DFT results

Compound  Space group  Case  Functional  Result  observed
ordered Sn0.125Si0.875  I-42m, no. 121  biaxially strained by -3% in the (001) plane  HSE03  calculated minimum vertical band gap 1.105 eV  -
orthorhombic ZnSiN2  Pna21  -1% biaxial strain in the (001) plane  DFT (r2SCAN)  calculated minimum vertical band gap 4.196 eV  -
Al2BP3  P3m1, no. 156  uniaxial strain ∥ [0001]: +2%  hybrid DFT (HSE06)  calculated minimum vertical band gap 2.173 eV  -
AgScSe2  R3m, no. 160  under uniaxial strain of +3% in the [0001] direction, other dimensions fixed  hybrid DFT (HSE06)  calculated minimum vertical band gap 2.182 eV  -
CdHgS7Zn5  R3m, no. 160  -  DFT (r2SCAN)  calculated minimum vertical band gap 1.360 eV  -
coesite (O2Si)  -  biaxially strained by +2.4% in the (100) plane  DD-r2SCANH  calculated minimum vertical band gap 10.07 eV  unstrained O2Si (P42/mnm): optical gap = 8.75 eV (single crystal, 290 K, optical absorption threshold)
Mg3Se5Sn3Te  P3m1, no. 156  -  hybrid DFT (HSE06)  calculated minimum vertical band gap 1.672 eV; direction-averaged hole mass mh (harmonic mean) 1.360 mₑ  -
Al2Bi3GaH3Rb3  R3, no. 146  uniaxial strain ∥ [1-100]: +2%  GW (G0W0@r2SCAN)  calculated minimum vertical band gap 0.887 eV  -